| Compound | Symmetry | System | Functional | Remark | Result | measured |
|---|---|---|---|---|---|---|
| D022 Ga3Ta | - | - | phonons alone in r²SCAN, at 300 K | - | r2SCAN electron mean free path at 300 K 22.2 nm | - |
| zinc-blende GaP | F-43m | - | evGW0 from r²SCAN | - | minimum vertical QP gap in eigenvalue-only self-consistent GW with fixed W (evGW0) 3.06 eV | smallest direct gap = 2.78 eV (zincblende, 300 K, at zone centre) |
| LiMgSb | P4/nmm | - | r2SCAN meta-GGA | - | calculated band-gap energy 1.18 eV | - |
| K2O6SbTa | Imma | - | r2SCAN meta-GGA | - | formation energy -2.33 eV atom⁻¹ | - |
| Ba2P2PtZn | P-6m2 | - | r2SCAN meta-GGA | - | maximum local moment m_max 0.03 μB; saturation magnetization 0.03 T; modulus of the electron spin polarization P(EF) 29 % | - |
| AuCs2 | Cmcm | - | r2SCAN meta-GGA | - | width of the transparency window above the lowest plasmon 0.00 eV; width of the energy window where the principal components of Re ε differ in sign 0.00 eV; CIE 1976 a,b chroma 12; L* 46; a* (CIE 1976 L*a*b*) 6; yellowness (b*) -11 | - |
| MoP2 | C2/m | - | r²SCAN+rVV10 | - | mean atomic volume 14.6 Å³/atom | - |
| Li2MgPo4Si | I-4 | - | r2SCAN meta-GGA | - | net spin moment 0.00 Bohr magnetons per atom | - |
| Au3InSb2 | Cmcm | - | r²SCAN+rVV10 | - | mean absorption cross section per unit volume of a small sphere in water at wavelengths from 700 to 1350 nm 2.4 μm² per μm³; mean absorption cross section per unit volume of a small sphere in water at wavelengths from 400 to 700 nm 14.0 μm² per μm³ | - |
| Br4Na2OTi | Imm2 | - | HSE06 hybrid DFT | - | calculated Eg^dir 3.25 eV | - |
| KMn2SbSe | C2/m | - | HSE06 hybrid DFT | - | calculated Eg^dir 1.60 eV | - |
| stannite Cu2SiTe4Zn | - | - | HSE06 hybrid DFT | - | calculated band-gap energy 1.04 eV | band gap = 1.47 eV (stannite, 300 K, direct) |
| BSc3Sn | Pm-3m | - | PBEsol, at 300 K with vibrations | - | V(300 K) from PBEsol including phonons 19.70 Å³/atom | volume = 19.10 Å³/atom (diffraction) |
| Li3S4V | P-43m | - | r²SCAN, of the electrons alone, at long wavelengths | - | optical index n 1.750; birefringence 0.000 | - |
| Heusler AlFe2V | - | - | r2SCAN meta-GGA | - | formation energy -0.26 eV atom⁻¹ | - |
| Bi2CdSr | I4/mmm | - | r²SCAN+rVV10 | - | mean atomic volume 31.0 Å³/atom | - |
| AgPb2InS4 | P2/m | - | r2SCAN meta-GGA | - | calculated density 6.90 g/cm3; formation energy with respect to competing phases 92 meV/atom; cohesive energy of the solid 3.37 eV atom⁻¹; electronic density of states at the Fermi level N(EF) 0.06 per eV per atom | - |
| AlSe2Tl | I4/mcm | - | r²SCAN, of the electrons alone, at long wavelengths | - | birefringence 0.105; optical index n 2.761 | - |
| C2NTh2 | C2/m | - | r2SCAN meta-GGA | - | formation energy -0.91 eV atom⁻¹ | - |
| SZn | P42/mnm | temperature: 300 | Boltzmann equation in PET-MAD, on a structure that the potential relaxed and DFT didn't | - | off-diagonal fraction κOD/κL at 300 K (phonon Boltzmann transport, MLFF) 1 %; fraction of the scattering of heat-carrying phonons arising from four-phonon (4ph) processes at 300 K in a Boltzmann transport calculation with a machine learning interatomic potential (MLIP) 14 %; cutoff MFP giving half of the total lattice thermal conductivity at 300 K by the BTE with a machine-learned force field 147.0 nm | - |
| IrLiO8S2 | C2/m | - | HSE06 hybrid DFT | - | calculated band-gap energy 3.64 eV | - |
| Ba2LiNaSb2 | Pmmn | - | GGA-PBE | - | calculated density 4.47 g/cm3; formation energy with respect to competing phases 28 meV/atom; cohesive energy of the solid 2.87 eV atom⁻¹ | - |
| BiPbPt2 | P-6m2 | - | r2SCAN meta-GGA | - | net spin moment 0.00 Bohr magnetons per atom | - |
| H4Na2Pt | I4/mmm | temperature: 600, bands: hse06, doping: 20 | r²SCAN's bands fitted to HSE06's (with spin-orbit coupling) | - | bandgap of the input band structure (HSE06 with spin-orbit coupling, negative if the bands overlap) 2.94 eV | - |
| B2BeS4 | I-4 | - | G₀W₀@r²SCAN | - | smallest direct energy gap from single-shot GW with r²SCAN orbitals and eigenvalues 3.80 eV; energy difference between the lowest direct and fundamental quasiparticle gaps (G₀W₀, r²SCAN starting point) 0.00 eV | - |
| BiCdTe | R-3m | - | r²SCAN+D4 | - | net spin moment 0.00 Bohr magnetons per atom | - |
| CuHfZr | Fmmm | - | r2SCAN meta-GGA | - | calculated band-gap energy 0.00 eV | - |
| GdHS2 | P21/m | - | r2SCAN meta-GGA | - | formation energy -1.54 eV atom⁻¹ | - |
| F4Li2Zn | Cmmm | - | rev-vdW-DF2 | - | net spin moment 0.00 Bohr magnetons per atom | - |
| CsGeInTe4 | C2 | - | r²SCAN+rVV10 | - | calculated density 4.94 g/cm3; cohesive energy of the solid 3.03 eV atom⁻¹ | - |
| NaPd | P63/mmc | - | r2SCAN meta-GGA | the magnetic order is undecided | maximum local moment m_max 0.22 μB; saturation magnetization 0.05 T; modulus of the electron spin polarization P(EF) 70 %; magnetic energy difference ΔE = E_other − EFM (lowest-energy other order) 0.1 meV per magnetic atom | - |
| B2Na2Se7 | C2/c | - | r2SCAN meta-GGA | - | ε∞ 5.70 | - |